Calculated properties

GGA-PBE gives Ge$_7$Si (No. 156) (uniaxially strained by -0.75% along [11$\bar{2}$0]) (remark: doubtful: the gap is so narrow that the bands may be crossed or inverted) a calculated smallest direct gap of 0.068 eV.

SevenNet-0 (machine-learned potential) gives Pt$_3$PdGeSi$_3$ (No. 6) (under biaxial strain of +1.5% in the (100) plane) a volume of 15.9 Å³/atom.

GGA-PBE predicts that PtNi3In4 (R3) has a volume of 16.8 Å³/atom.

r²SCAN gives Ga$_4$C (No. 215) (external pressure of 8 GPa) a density of states within about 0.2 eV of the Fermi level of 0.287 states/eV per atom.

GGA-PBE gives wurtzite BN (uniaxially strained by +1% along [0001]) a volume of 6.0 Å³/atom. As measured, unstrained BN (F-43m) has a volume of 5.91 Å³/atom (diffraction).

GGA-PBEsol gives ZrGeSi4N8 (R3m) (+2% biaxial strain in the (11-20) plane) a calculated band gap of 1.03 eV.

PBE+D3(BJ) gives Re$_3$SnS$_6$Se$_2$ (No. 6) a density of states within about 0.4 eV of the Fermi level of 0.307 states/eV per atom.

GGA-PBE gives monoclinic ZrO$_2$ (No. 14) (under biaxial strain of -1.5% in the (001) plane) a mean electron effective mass of 1.76 m_e.